Compound; Space group; System; Method; Volume [Å³/atom]; experiment
ordered CdS0.2Te0.8; No. 160; uniaxial [11-20] strain of -0.8%; PBEsol; 32; -
ordered MgS0.375Se0.625; No. 160; -; LDA; 25; -
CN3V2W2; No. 25; -; MACE-MPA-0 (machine-learned potential); 10; -
ordered InSb0.25P0.75; No. 215; ε_biax = +0.8% in the (001) plane; LDA; 27; -
rhombohedral Al4C3; -; ε_biax = +2.4% in the (11-20) plane; PBE; 12; unstrained Al4C3 (R-3m): volume 11.42 Å³/atom (diffraction)
ordered W0.25Mo0.75Se2; No. 187; uniaxial [1-100] strain of +1%; GFN1-xTB (tight binding); 20; -
tetragonal CsAuCl3 perovskite; I4/mmm; -; PET-OMat-S (machine-learned potential); 33; volume 30.49 Å³/atom (diffraction)
AsP4TaO10; Pc; -; r²SCAN; 14; -
LaNaO6Sn2; No. 225; 2.5 GPa; SevenNet-0+D3(BJ) (machine-learned potential); 13; -
CGe3Si3Ta; No. 25; -; PBEsol; 16; -
MnO6SnTi2; No. 146; ε_biax = -1% in the (0001) plane; PBEsol; 11; -
InO4ScZn; No. 160; uniaxial [11-20] strain of -2%; LDA; 12; -
Ag3Ni3Sn2; No. 6; -; PBEsol; 15; -
C3Nb4Ta2; No. 164; uniaxial [1-100] strain of +0.75%; SevenNet-l3i5 (machine-learned potential); 14; -
CsGeI6Rb; No. 216; -; PBEsol; 40; -
Ge3N4; No. 220; -; r²SCAN; 11; -
SZn; No. 194; input structure in space group P63/mmc; PBE+D3(BJ); 22; SZn (16-layer polytype, P63mc): volume 19.78 Å³/atom (diffraction)
In2Al3NP4; Cm; +2% biaxial strain in the (010) plane; GFN1-xTB (tight binding); 22; -
CNTaW; No. 25; -; PET-MAD-S 1.6 (machine-learned potential); 11; -
Co8NbTiW2; No. 160; -; MACE-MPA-0 (machine-learned potential); 12; -
GeTa2Te; No. 44; ε_biax = -1.5% in the (010) plane; PBE; 19; -
FeMnNi; Fmm2; +1% uniaxial strain along [100]; PET-OMat-S (machine-learned potential); 11; -
AgInO; No. 67; -; r²SCAN; 19; -
α-SnO; P4/nmm; -0.8% biaxial strain in the (001) plane; PBE+D3(BJ); 17; unstrained SnO (P4/nmm): volume 17.46 Å³/atom (diffraction)